Computed values

Crystal	Space group	Case	observed	Functional	V/N [Å^3/atom]
Ca2OS	No. 115	-	-	rev-vdW-DF2	17.4
Sn4SiGeN8	No. 6	-	-	PBE	15.2
LuBiAl2O6	P4/mmm	at 7.5 GPa	-	MACE-MPA-0+D3(BJ) (machine-learned potential)	9.9
calcium copper silicide (CaCu2Si2)	No. 139	at 2 GPa	CaCu2Si2 (I4/mmm) at ambient pressure: volume = 16.32 Å³/atom (diffraction)	LDA	15.1